Computed values

Q: What does HSE06@PBE give for GaAlO₃ in R3̄?
A: The theoretical band-gap energy is 5.88 eV.
Measurements on GaAlO3 (alloy, R-3c) find a band gap of 6.45 eV (film, XPS energy-loss onset).

Task: estimate the PBE+D3(BJ) result for InGaSe₂ in P6₃mc.
Answer: elastic stiffness c13 10.59 GPa, elastic stiffness c33 37.45 GPa and elastic stiffness c44 8.80 GPa

Task: estimate the DFT-PBE result for Li3NbTe2S2 in Cmm2.
Answer: CBM effective mass 1.34 m0

Q: What does PBEsol+D3(BJ) give for Hf₂S₃Se in Cm?
A: The atomic volume is 20.9 Å³ per atom.